Crystal  Symmetry  Case  Theory  Total magnetic moment per atom [μB/atom]  observed
(010)-oriented HFeSe₂ surface  Pnnm, no. 58  5.9 Å thick film  LDA  0.48  -
Fe3Ni2  C2/m  -  LDA  1.81  Fe0.6Ni0.4 (alloy, Fm-3m): saturation moment per atom = 1.673 μB (5 K, SQUID magnetometry)
Fe₄Co₂NiPd  Pmma, no. 51  -  optB88-vdW  1.79  -
Fe2Co  -  (001) film, about 12 Å thick ({110} on the underlying cubic axes), with Ru for the outermost Fe  PBEsol  1.52  -
(100)-oriented DyFe₂Ge₂ surface  I4/mmm, no. 139  4.0 Å thick film  PBE  1.67  -
(112̄0)-oriented CoCu surface  P6̄m2, no. 187  6.1 Å thick film  PBEsol  0.87  -
VMoO₅  P4/n, no. 85  -  r²SCAN+rVV10  0.14  -
FeCoSi2  P21  -  r²SCAN  0.27  -